Within DFT-PBEsol, ThRhAl (P-62m) is found to have a frequency of the lowest Γ-point optical mode (negative values denote imaginary frequencies) of 81.76 cm-1.
Ga on the Ge site in Mg2TiGeO6 (R3) (1 in 4) was studied in DFT-PBEsol (remark: doubtful: the moment doesn't fit the electron count, so bands are partly filled on this k-mesh), where its total magnetic moment per cell equals 0.881 μ_B and its largest single-site spin moment (m_max) equals 0.075 μ_B.
Within DFT (LDA), Ti2CN (R-3m) (remark: doubtful: it includes the strain energy of another functional's geometry) is found to have a formation energy of -1.74 eV per atom.
ordered Sr0.5Ca0.5Te(110) (P4/mmm) (19.4 Å film) was studied in HSE06@PBE, where its theoretical bandgap equals 2.59 eV.
Within DFT-PBEsol, the (010) surface of MgCdZn2O4 (Amm2) (7.9 Å film) is found to have an IP of 5.61 eV.
Within PBE+D3(BJ), an ultrathin sheet of W3MoS6Se2 (Cm) (2 layers) is found to have an energy of cleavage of 0.58 J/m^2.
Within DFT-PBEsol, the (110) surface of GdYN2 (P4/mmm) (9.8 Å film) is found to have a density of states within about 0.2 eV of the Fermi energy of 0.015 states/eV per atom and a largest single-site spin moment (m_max) of 6.784 μ_B.
Within DFT-PBE, magnesium tin nitride(11-20) (P-6m2) (3.7 Å film) is found to have a theoretical direct gap E_g,dir of 0.740 eV. In the lab, bulk MgSnN2 (alloy, Fm-3m) shows a band gap of 2.3 eV.
Within DFT-r2SCAN, the neutral Se vacancy (site 1 of 3) in ordered SnSe1.25S0.75 (Cm) (24-atom cell, from the pure elements) is found to have a defect formation enthalpy ΔH_f of 1.35 eV.
Within DFT-PBE, a (11-20)-cut slab of tungsten mononitride (about 7 Å thick) is found to have a density of states within about 0.2 eV of the Fermi energy of 0.636 states/eV per atom.
The neutral W vacancy in 2H-tungsten(IV) sulfide (P63/mmc) (24-atom cell) was studied in DFT-HSE06, where its theoretical electronic gap between occupied and empty levels equals 0.194 eV.
Within DFT-PBE, a neutral Ge self-interstitial in Si5C3Ge2 (Cm) (30-atom cell, from the pure elements) is found to have a defect formation enthalpy ΔH_f of 4.53 eV.
Within r2SCAN+rVV10, Ge4SOSeTe (Pm) is found to have a mass per unit volume of 5.006 g/cm3, a mean nearest-neighbour distance of 2.322 Å, a lattice parameter a of 4.958 Å, a b of 3.638 Å, a c lattice constant of 10.04 Å and a β (conventional cell) of 93.18 °.
Within DFT-PBE, K4TaBiSb2O12 (I4/mmm) is found to have a formation energy of -1.68 eV per atom.
Zr2AlN(10-10) (P63/mmc) (14.1 Å film) was studied in DFT-PBE, where its density of states within about 0.2 eV of the Fermi energy equals 0.627 states/eV per atom.
The neutral Si vacancy (next to 2 Nb, 5 Si and 3 W) in NbWSi4 (C2/m) (36-atom cell) was studied in DFT-PBE, where its average outward breathing displacement of the defect's nearest neighbours equals -0.021 Å and its maximum host-atom displacement Δr_max equals 0.116 Å.
The (001) surface of Cd (I4/mmm) (7.2 Å film) was studied in DFT-r2SCAN (remark: doubtful), where its work function φ equals 3.99 eV. As measured, Cd (P63/mmc) has a work function of 4.1 eV (value at 0 K).
Within DFT (LDA), Si on the N site (site 3 of 3) in Sc5InN6 (P-3m1) (1 in 18) (remark: doubtful: it includes the strain energy of another functional's geometry) is found to have a substitution energy of 6.97 eV.
Cd5AgIn2 (I4/mmm) was studied in DFT-r2SCAN, where its average volume per atom equals 21.9 Å^3/atom.
Cr substituting for W in MoWSe4 (P-3m1) (16.7% Cr) was studied in rev-vdW-DF2 (remark: doubtful), where its theoretical largest spacing between adjacent energy levels near the Fermi level equals 0.715 eV and its theoretical electronic gap between occupied and empty levels equals 0.715 eV. Experimentally, Mo0.5W0.5Se2 (monolayer, P63/mmc) has an optical gap of 1.65 eV (monolayer, 12 K, photoluminescence).
Within HSEsol, an ultrathin sheet of CdGeBrCl5 (remark: doubtful) is found to have an electron affinity (EA) of 4.70 eV.
Within DFT-PBE, a (101)-cut slab of lithium magnesium nitride (about 12 Å thick, with Ag for the outermost Li) (remark: doubtful: the gap is so narrow that the bands may be crossed or inverted) is found to have a theoretical direct gap E_g,dir of 0.109 eV.
The neutral P vacancy (next to 3 Ga and 1 In) in CuPt-type In0.5Ga0.5P (28-atom cell, from the pure elements) was studied in SevenNet-l3i5 (machine-learned potential), where its defect formation enthalpy ΔH_f equals 2.59 eV.
Within WC, CaCd2As2(11-20) (P-3m1) (8.7 Å film) is found to have an IP of 4.18 eV.